We ran DFT (PBEsol) on ZnCr2O4 (space group Fd-3m) (-1.2% biaxial strain in the (001) plane) (remark: not the ground state; without LO-TO splitting) and found that its maximum zone-center phonon frequency (no LO-TO splitting) is 670 1/cm. When unstrained ZnCr2O4 (cubic spinel, Fd-3m) is measured, the highest zone-centre phonon is 692 cm⁻¹ (single crystal, Raman scattering).
When SrC2-II (uniaxially strained by -2% along [001]) is calculated with DFT (PBE) (remark: doubtful), the hole conductivity effective mass (directional harmonic mean) is 3.277 m₀.
When AuTe2I (space group Pmma, no. 51) (under uniaxial strain of +1.5% in the [001] direction, other dimensions fixed) is calculated with DFT (r2SCAN), the average nearest-neighbor distance is 2.897 Å, the minimum first-shell coordination distance d_min of Au is 2.717 Å and the d_max from Au to its first coordination shell is 2.717 Å.
When GaTaC2 (space group P63mc, no. 186) is calculated with RPBE, the E_f is 0.19 eV/atom.
When Pb2SSe (space group R-3m) (+3% biaxial strain in the (0001) plane) is calculated with PET-MAD-S 1.6 (machine-learned potential), the V/N is 28.8 Å^3/atom.
When OsFe5Pt2 (space group Cmmm, no. 65) is calculated with WC, the computed energy gap is 0.00 eV.
We ran PET-OMat-S (machine-learned potential) on ordered Sn0.25Ge0.75 (space group P3m1, no. 156) (+0.8% equibiaxial strain in (0001)) and found that its V/N is 27.4 Å^3/atom.
When Sn3Si4C5Ge2 (space group Cm) is calculated with DFT (PBE), the V/N is 15.6 Å^3/atom.
We ran PET-OMat-S (machine-learned potential) on TiNiSi2 (space group P4/mmm, no. 123) (remark: without LO-TO splitting) and found that its maximum zone-center phonon frequency (no LO-TO splitting) is 392 1/cm.
We ran DFT (PBEsol) on LuSc5Ta2O14 (space group C2, no. 5) (+1.2% equibiaxial strain in (001)) and found that its d_max from O to its first coordination shell is 2.308 Å and its relative change in the (001) interplanar spacing is -0.874 %.
When ordered VSe0.5S0.5 (space group P-6m2, no. 187) is calculated with MACE-MPA-0 (machine-learned potential) (remark: not the ground state; doubtful: it relaxed to a cell whose proportions differ from the given one's by over 8%), the E_f is -0.64 eV/atom.
When NiZnSn2 (space group P-3m1) is calculated with DFT (r2SCAN), the V/N is 19.0 Å^3/atom.